Computed values

With DFT-LDA, we obtain for MoSSe (space group P-6m2) (+2% biaxial strain in the (0001) plane) (remark: doubtful: the gap is so narrow that the bands may be inverted) a reciprocal of the direction-averaged inverse hole effective mass of 0.687 m_0.

Calculations on VTiO<sub>4</sub> (space group Cmmm) with PW91 yield a magnetization M of 0.17 Bohr magnetons per atom.

Calculations on MoW<sub>2</sub>O<sub>9</sub> (space group P-3m1) with r2SCAN meta-GGA yield an enthalpy of formation of -2.19 eV atom⁻¹.

Calculations on In<sub>2</sub>PAs (space group P3m1) with DFT (PBE) yield an atomic volume of 28.0 Å3/atom.

With PET-OMAD-S (machine-learned potential), we obtain for In3YAl2N6 (space group Cm) an enthalpy of formation of -0.67 eV atom⁻¹.

With SCAN, we obtain for marcasite-type RuSb<sub>2</sub> (space group Pnnm) (-2.4% biaxial strain in the (001) plane) a strain energy per atom of 27.20 meV atom⁻¹ and a mean biaxial stress (tension positive) of -8.867 GPa.

With MACE-MPA-0 (machine-learned potential), we obtain for PrMn2Ge2C (space group P4/mmm) a bulk modulus B<sub>0</sub> of 119 GPa.

With r2SCAN+D3(BJ), we obtain for GaIn<sub>3</sub>Cu<sub>4</sub>O<sub>8</sub> (space group P2/m) (at 12 GPa) an electron effective mass m* of 0.50 m_0.

With DFT (PBE), we obtain for Eu<sub>2</sub>SeTe (space group R-3m) (+1.6% biaxial strain in the (0001) plane, other dimensions held) an average Fermi velocity of 1.353 10⁵ m/s, a largest on-site spin moment of 6.617 μ_B, a strain energy per atom of 3.528 meV atom⁻¹ and a mean biaxial stress (tension positive) of 1.343 GPa.

Calculations on Lu<sub>2</sub>O<sub>3</sub> (space group P-3m1) with rSCAN yield a calculated E<sub>gap</sub> of 4.78 eV. In the lab, Lu2O3 (Ia-3) shows a band gap of 5.5 eV.

With DFT (PBE), we obtain for GaInY<sub>2</sub>O<sub>6</sub> (space group P-6m2) (on the lattice of Sc2InGaO6) a calculated lowest direct band-gap energy E<sub>dir</sub> of 3.148 eV.

With revPBE, we obtain for L12 Fe<sub>3</sub>Pt (space group Pm-3m) an atomic volume of 13.3 Å3/atom. When it is measured, the volume is 12.97 Å³/atom (diffraction).